Simulation summary

Within rSCAN, CuAl (Pm-3m) (+1.6% biaxial strain in the (001) plane) is found to have a volume of 13 Å3/atom. In the lab, unstrained CuAl (C2/m) shows a volume of 14.03 Å³/atom (diffraction).
Within MACE-MPA-0+D3(BJ) (machine-learned potential), monoclinic Cu₂CdIn₂Se₅ (Cm) is found to have an arithmetic mean of the Voigt and Reuss shear moduli of 16.30 GPa, a Young's modulus (Voigt–Reuss–Hill average) of 44.62 GPa, an isotropic Poisson ratio (VRH) of 0.369, an isotropic aggregate VP of 3.712 km/s, a vt (polycrystal) of 1.693 km/s and a Debye temperature derived from elastic moduli of 193.7 K.
GaAlN2 (P4/nmm) (+1.5% shear strain between [110] and [001]) was studied in r2SCAN meta-GGA, where its strain-induced change in total energy equals 1.739 meV atom⁻¹ and its shearing stress equals 4.087 GPa.
Within DFT (PBEsol), CdSiPAs (I212121) (remark: doubtful) is found to have a mean clamped-ion dielectric constant of 12.23 and a long-wavelength index of refraction (isotropic average) of 3.498.
trigonal LiScS₂ (P-3m1) was studied in HSE06 hybrid DFT, where its theoretical bandgap energy equals 2.4 eV.
orthorhombic In₂Al₂N₃As (Cmm2) was studied in HSE12, where its theoretical bandgap energy equals 0.2 eV.
Within r2SCAN meta-GGA, orthorhombic PtAu₃ (Pmmm) is found to have an a of 2.930 Å, a unit-cell edge length b of 3.944 Å, a unit-cell parameter c of 5.852 Å, a ρ of 19.30 g/cm^3 and a mean distance to the closest neighbouring atom of 2.852 Å.
monoclinic HfWTi₂Si₄ (Pm) was studied in AM05, where its D(E) averaged from about 0.2 eV below to about 0.2 eV above EF equals 0.516 states/eV per atom.
rhombohedral MgCrF₆ (R-3) was studied in r2SCAN+rVV10, where its net spin moment equals 0.2 μB/atom.
Within DFT (PBEsol), Mg4InGaP2N8 (Pm) is found to have an arithmetic mean of the Voigt and Reuss shear moduli of 79.73 GPa, a Young's modulus (Voigt–Reuss–Hill average) of 204.4 GPa, an isotropic Poisson ratio (VRH) of 0.282, an isotropic aggregate VP of 7.983 km/s and a vt (polycrystal) of 4.398 km/s.
Within PET-OMat-S (machine-learned potential), half-Heusler HfPtGe (at 15 GPa) is found to have a lattice thermal conductivity at 300 K, averaged over x, y and z of 20.55 W m⁻¹ K⁻¹ and an isotopically pure lattice thermal conductivity κ_pure at 300 K, averaged over x, y and z of 20.98 W m⁻¹ K⁻¹.
Within r2SCAN+D3(BJ), tetragonal Cs₂Rb₂OAt₂ (I4/mmm) is found to have a lowest optical-branch frequency at the BZ center (negative for an imaginary mode) of 26.99 cm⁻¹, a mean clamped-ion dielectric constant of 3.083 and a long-wavelength index of refraction (isotropic average) of 1.756.
Within HSE06 hybrid DFT, tetragonal Na₂SrSnTe₄ (I-42m) is found to have a theoretical smallest valence-to-conduction band gap at the same k-point of 1.160 eV.
Within DFT (PBEsol), orthorhombic CaSnPb₃S₅ (Imm2) (remark: doubtful: the cell and its end members may not have kept one structure) is found to have an excess enthalpy over a mechanical mixture of Immm CaPb₄S₅ and Immm CaSn₄S₅ of 4.142 meV atom⁻¹.
ZnLi2SiS4 (Pmn21) was studied in MGGAC (remark: doubtful), where its harmonic mean of the directional hole effective masses equals 1.395 m_0.
tetragonal ScAuAg (I4mm) (+1% uniaxial strain along [110]) was studied in r2SCAN meta-GGA, where its volume equals 19 Å3/atom.